Zr₂N₂Te (space group Immm, No. 71) / DFT-PBEsol / theoretical direct gap Eg,dir: 0.394 eV
Zr₂HfS₂Se₄ (space group P3m1, No. 156), +1.5% biaxial strain in the (0001) plane, other dimensions held / rev-vdW-DF2 / strong-absorption onset (α = 10 μm⁻¹): 1.359 eV / optical reflectivity at a wavelength of 589 nm: 43.57 % / real part of the complex refractive index at 589 nm: 3.325 / 589 nm extinction coefficient: 2.205 / real part of the complex refractive index at 193 nm: 1.653 / 193 nm extinction coefficient: 1.813
Na₂Sc₂As₂O (space group I4/mmm, No. 139), +3.6% uniaxial strain along [001], other dimensions held / DFT-r2SCAN / average nearest-neighbor distance ⟨dNN⟩: 2.538 Å / smallest first-neighbour distance of scandium: 2.148 Å / largest Sc–ligand distance in the first coordination shell: 2.148 Å
Mn2GeSn (space group P4/mmm) / DFT (LDA) (remark: not the ground state; doubtful: it relaxed to a cell whose proportions differ from the given one's by over 8%) / DOS near EF (about ±0.2 eV): 1.020 states/eV per atom / avg. Fermi velocity vF: 2.468 10⁵ m/s / spin polarization ratio near the Fermi energy: -52.35 % / shear modulus (VRH average): 25.94 GPa / E_Hill: 73.76 GPa / C11: 272.9 GPa
Ag₂InF₅ (space group Cmcm, No. 63), +1% biaxial strain in the (010) plane / PBE0 / theoretical direct gap Eg,dir: 3.841 eV
VIrRhCo (space group Pmmm) / DFT-r2SCAN / DOS near EF (about ±0.2 eV): 0.531 states/eV per atom / avg. Fermi velocity vF: 4.447 10⁵ m/s
Hf2TiCr3C2 (space group P3m1) / DFT (LDA) (remark: doubtful: it includes the strain energy of another functional's geometry) / formation energy: -0.10 eV per atom
C₂H₆O₆ (space group P2₁/c, No. 14), at 3 GPa / HSE06+D3 / lattice parameter c: 11.39 Å / ρ: 2.014 g/cc / average nearest-neighbor distance ⟨dNN⟩: 1.117 Å / smallest first-neighbour distance of oxygen: 1.003 Å / largest O–ligand distance in the first coordination shell: 1.370 Å / change in cell volume: -9.574 %; vs measured: C2H6O6 (P21/c): a = 6.121, c = 11.89 Å (298 K, powder X-ray diffraction, on the paper's own axes)
TaCo (space group Immm, No. 71) / DFT-HSE06 / DOS near EF (about ±0.2 eV): 0.495 states/eV per atom / shear modulus (VRH average): 89.93 GPa / E_Hill: 241.3 GPa / relative energy E_rel (reference: Pnma structure): 70.95 meV/atom / polycrystalline Poisson's ratio ν (Hill average): 0.342 / longitudinal wave velocity of the polycrystalline aggregate: 5.139 km s⁻¹
Ti₃AsO₂ (space group P-3m1, No. 164) / WC / DOS near EF (about ±0.2 eV): 0.817 states/eV per atom
Ce₂FeNiN (space group P4/mmm, No. 123) / DFT-PBEsol / average volume per atom: 16.7 Å³/atom
A15 trimolybdenum silicide / PET-OMAD-S (machine-learned potential) / average volume per atom: 14.3 Å³/atom; vs measured: volume = 14.61 Å³/atom (diffraction)
InSnO₃ (space group P-31m, No. 162), -0.8% biaxial strain in the (0001) plane / r2SCAN+rVV10 / average volume per atom: 16.9 Å³/atom
Cd₅MgSSe₅ (space group P3m1, No. 156) / DFT-HSE06 / strong-absorption onset (α = 10 μm⁻¹): 3.305 eV / optical reflectivity at a wavelength of 589 nm: 19.72 % / real part of the complex refractive index at 589 nm: 2.570 / 589 nm extinction coefficient: 0.245 / real part of the complex refractive index at 193 nm: 2.211 / 193 nm extinction coefficient: 1.033
Y₂Pt₂In (space group P4/mbm, No. 127) / HLE17 (remark: doubtful) / DOS near EF (about ±0.2 eV): 0.556 states/eV per atom
In₃GaBSb₅ (space group R3m, No. 160) / DFT-r2SCAN / average volume per atom: 30.5 Å³/atom
Ba2AlBiO6 (space group Fm-3m) / DFT-HSE06 / theoretical electronic band gap: 1.38 eV
manganese aluminum (space group P4/mmm, No. 123), +3% uniaxial strain along [110] / DFT-PBEsol / average volume per atom: 12.8 Å³/atom
tin(IV) oxide (space group Fd-3m, No. 227) / DFT (LDA) / theoretical direct gap Eg,dir: 1.929 eV; vs measured: SnO2 (rutile, P42/mnm): band gap = 3.7 eV
PtNi₂Cu₃ (space group Amm2, No. 38) / PET-OMat-S (machine-learned potential) / shear modulus (VRH average): 65.14 GPa / E_Hill: 174.1 GPa / polycrystalline Poisson's ratio ν (Hill average): 0.337 / longitudinal wave velocity of the polycrystalline aggregate: 4.809 km s⁻¹ / transverse wave speed cT in a polycrystalline solid: 2.387 km s⁻¹ / Debye temperature ΘD from the average sound velocity: 346.6 K
B₄As₃N (space group P-43m, No. 215) / DFT-PBEsol / shear modulus (VRH average): 148.1 GPa / E_Hill: 344.1 GPa / C11: 329.4 GPa / C12: 89.46 GPa / C44: 170.5 GPa / polycrystalline Poisson's ratio ν (Hill average): 0.162
LaTa₃O₉ (space group Pnma, No. 62) / DFT-PBEsol / theoretical direct gap Eg,dir: 2.825 eV
Sc₃TiSn₂N₂ (space group P3m1, No. 156) / DFT-r2SCAN / DOS near EF (about ±0.2 eV): 0.384 states/eV per atom / shear modulus (VRH average): 83.33 GPa / E_Hill: 204.5 GPa / C11: 237.3 GPa / C12: 76.47 GPa / C13: 61.39 GPa
NaZnBiSb (space group I4/mmm, No. 139) / DFT-PBEsol / incompressibility: 22 GPa
Hf5C4O (space group R-3m) / DFT (LDA) / DOS near EF (about ±0.2 eV): 0.283 states/eV per atom
ordered Mg₀.₅Cd₀.₂₅Hg₀.₂₅Te (space group I-4, No. 82), +1.5% biaxial strain in the (001) plane / DFT-PBEsol / orientationally averaged effective hole mass (harmonic average): 0.246 m₀ / strain energy: 1.605 meV/atom / mean biaxial stress (tension positive): 0.518 GPa
CoRuNi16 (space group C2/m) / DFT-HSE06 / theoretical electronic band gap: 0.00 eV
YCr₄C₄ (space group I4/m, No. 87) / vdW-DF2 (remark: doubtful) / net spin moment: 0.04 Bohr magnetons per atom
Re₇Fe (space group Fm-3m, No. 225) / DFT-r2SCAN (remark: doubtful) / average volume per atom: 14.3 Å³/atom
Sn₂TiS₆ (space group P-31m, No. 162) / optPBE-vdW / lowest optical phonon frequency at Γ (imaginary shown as negative): -85.82 1/cm
Mg₄Pt₂GaSn (space group P-6m2, No. 187) / mBEEF / average volume per atom: 18.4 Å³/atom
SnPb₄Se₅ (space group R-3m, No. 166) / OFR2 / theoretical electronic band gap: 0.31 eV